Simulation summary

PtAg3F7 (Cm, No. 8) was studied in hybrid DFT (HSE06), where its computed largest gap near E_F equals 2.792 eV and its computed E_LUMO − E_HOMO equals 2.792 eV.
Within DD-RSH-CAM, a substitutional Zn impurity at the Mg site in ringwoodite (magnesium orthosilicate) (substitution level 1/16) is found to have a computed largest gap near E_F of 8.958 eV and a computed E_LUMO − E_HOMO of 8.958 eV. Experiment gives undoped Mg2SiO4 (forsterite, Pnma) a band gap of 8.7 eV (300 K, normal-incidence specular reflectance).
Within DFT-LDA, a substitutional Ge impurity at the Al site in ordered In0.5Al0.5S (Ima2, No. 46) (substitution level 1/8) (remark: doubtful: the moment doesn't fit the electron count, so bands are partly filled on this k-mesh) is found to have a computed largest gap near E_F of 0.585 eV and a computed E_LUMO − E_HOMO of 0.000 eV.
Within r2SCAN+D3(BJ)-ATM, a neutral vacant F site (4-fold site) in RbCsTeF6 (P3, No. 143) (simulation box of 27 atoms) (remark: doubtful) is found to have a computed largest gap near E_F of 2.119 eV.
Within hybrid DFT (HSE06), a substitutional Se impurity at the O site (next to 4 In) in ordered In1.5Al0.5O3 (P-6m2, No. 187) (substitution level 1/18) is found to have a computed largest gap near E_F of 1.866 eV and a computed E_LUMO − E_HOMO of 1.866 eV.
Al4As3Sb (I-42m) was studied in DSH, where its computed largest gap near E_F equals 1.846 eV and its computed E_LUMO − E_HOMO equals 1.846 eV.
Within hybrid DFT (HSE06), GaSc6YN8 (Pmm2, No. 25) is found to have a computed largest gap near E_F of 1.200 eV and a computed E_LUMO − E_HOMO of 1.200 eV.
Within DFT (PBEsol), a substitutional Mn impurity at the Si site in 3C-silicon carbide (F-43m, No. 216) (substitution level 1/16) is found to have a computed largest gap near E_F of 1.035 eV and a computed E_LUMO − E_HOMO of 0.000 eV. In experiments on undoped SiC (cubic, F-43m), the band gap is 2.39 eV (300 K).
I substituting for Te (site 1 of 2) in Cu2Al2SeTe3 (C2) (8.33% I) was studied in hybrid DFT (HSE06), where its computed largest gap near E_F equals 1.761 eV and its computed E_LUMO − E_HOMO equals 0.000 eV.
Within DD-r2SCANH, a substitutional Zn impurity at the Ga site in H3GaNF3 (C2, No. 5) (substitution level 1/6) is found to have a computed largest gap near E_F of 5.460 eV, a computed E_LUMO − E_HOMO of 5.107 eV, a total spin moment m_s of the cell of 1 Bohr magnetons and a maximum local spin moment of 0.285 Bohr magnetons.
Within r2SCAN+rVV10, ordered In0.25Ga0.5Al0.25As (Pmm2, No. 25) is found to have a computed largest gap near E_F of 1.003 eV and a computed E_LUMO − E_HOMO of 1.003 eV.
A substitutional Au impurity at the Ag site (9-fold site) in α-magnesium silver antimonide (substitution level 1/8) was studied in revM06, where its computed largest gap near E_F equals 1.570 eV and its computed E_LUMO − E_HOMO equals 1.570 eV. Experiment gives undoped MgAgSb (I-4c2) a band gap of 0.16 eV (estimate from experiment).
A substitutional Ga impurity at the In site (5-fold site) in In2Cd3O6 (R3m, No. 160) (substitution level 1/6) was studied in hybrid DFT (HSE06), where its computed largest gap near E_F equals 1.461 eV and its computed E_LUMO − E_HOMO equals 1.461 eV.
A substitutional Ru impurity at the Ag site in chalcopyrite silver aluminum telluride (10% Ru doping) was studied in MS1, where its computed largest gap near E_F equals 1.151 eV and its computed E_LUMO − E_HOMO equals 1.151 eV. When undoped AgAlTe2 (chalcopyrite, I-42d) is measured, the band gap is 2.27 eV (direct).
In7TiAs5Sb3 (Cm, No. 8) (closely spaced dopants) was studied in HISS, where its computed largest gap near E_F equals 0.512 eV, its computed E_LUMO − E_HOMO equals 0.512 eV, its total spin moment m_s of the cell equals 2 Bohr magnetons and its maximum local spin moment equals 0.959 Bohr magnetons.
Within WC, CuAg3F8 (R-3m, No. 166) (remark: doubtful: the run may have ended in a false, metastable or unconverged electronic or spin state) is found to have a computed largest gap near E_F of 2.123 eV.
Within DFT (r2SCAN), a neutral vacant Cl site (3-fold site) in Ca2RbCl5 (Immm, No. 71) (simulation box of 32 atoms) is found to have a computed largest gap near E_F of 3.747 eV and a computed E_LUMO − E_HOMO of 0.802 eV.
Within optB86b-vdW, In2Ag2SiS6 (Cc, No. 9) is found to have a computed largest gap near E_F of 1.034 eV and a computed E_LUMO − E_HOMO of 1.034 eV. In the lab, it shows an optical gap of 2.0 eV (single crystal, 300 K, at fixed absorption level 300 cm-1, optical transmission).
Within SCAN0, ordered Ge2.5Si4.5C (Pm, No. 6) is found to have a computed largest gap near E_F of 0.249 eV and a computed E_LUMO − E_HOMO of 0.249 eV.
Within DFT-LDA, SnGa2In12P13 (R3, No. 146) is found to have a computed largest gap near E_F of 0.207 eV and a computed E_LUMO − E_HOMO of 0.000 eV.
A substitutional Ge impurity at the Ga site (site 1 of 2) in PbGa2Br6 (R3, No. 146) (substitution level 1/8) was studied in HSE06+D3(BJ), where its computed largest gap near E_F equals 1.489 eV, its computed E_LUMO − E_HOMO equals 1.275 eV, its total spin moment m_s of the cell equals 1 Bohr magnetons and its maximum local spin moment equals 0.261 Bohr magnetons.
A neutral Li interstitial in Na5H4F (R-3m) (40-atom cell) was studied in hybrid DFT (HSE06), where its computed largest gap near E_F equals 4.670 eV and its computed E_LUMO − E_HOMO equals 0.000 eV.
Within hybrid DFT (HSE06), a substitutional Ni impurity at the Cd site in chalcopyrite cadmium silicon phosphide (substitution level 1/10) (remark: doubtful) is found to have a computed largest gap near E_F of 1.119 eV. In experiments on undoped CdSiP2 (chalcopyrite, I-42d), the band gap is 2.21 eV.
Within hybrid DFT (HSE06), a substitutional Cl impurity at the I site in TlBr2I (P63/mmc, No. 194) (substitution level 1/8) is found to have a computed largest gap near E_F of 2.443 eV and a computed E_LUMO − E_HOMO of 2.443 eV.